Calculated properties

Compound  Symmetry  Case  Functional  Remark  Result  experiment
W3CrB4  Imm2  +0.75% uniaxial strain along [100]  MACE-MPA-0 (machine-learned potential)  -  volume per atom 10.0 Å3/atom  -
rocksalt indium monoarsenide  No. 225  under 1 GPa pressure  vdW-DF3-opt2  -  bulk modulus B0 70 GPa  InAs (6-coordinate, Fm-3m): bulk modulus 40.6 GPa (high-pressure phase)
Sn6H16O4P2  P-1  -  vdW-DF3-opt1  -  hole effective mass (harmonic mean over directions) 1.428 m0  -
cadmium(II) selenide (CdSe)  No. 160  -  PET-MAD-S 1.6 (machine-learned potential)  -  volume per atom 28.9 Å3/atom  CdSe (P63mc): volume 28.05 Å³/atom (diffraction)
Cd3HgS5Zn  No. 160  -  DFT-PBEsol  -  calculated lowest direct band-gap energy E_dir 0.538 eV  -
C4Nb3  No. 71  constrained to the Nb3B4 lattice  DFT-r2SCAN  -  average nearest-neighbor distance 1.930 Å; mean radius of the first coordination shell around the carbon site 2.095 Å  -
Al3Au3ScZr2  No. 38  constrained to the ScZr2Cu3Al3 lattice  vdW-DF-cx  -  density of states within about 0.2 eV of the Fermi energy 0.387 states/eV per atom  -
TaTiW2  P42/mmc  -  EAM (force field)  -  volume per atom 16.7 Å3/atom  -
Cs2UO4  I4/mmm  +2.25% biaxial strain in the (001) plane  DFT-HSE06  -  calculated lowest direct band-gap energy E_dir 3.760 eV  -
As2BaSb  No. 12  -  PET-MAD-S 1.6 (machine-learned potential)  without LO-TO splitting  highest optical phonon frequency at Γ 231 1/cm  -
CaO8SrZr3  No. 8  -  r2SCAN+rVV10  -  ΔHf -3.61 eV per atom  -
H6NaRuSc  No. 216  -  DFT-HSE06  -  calculated lowest direct band-gap energy E_dir 4.012 eV  -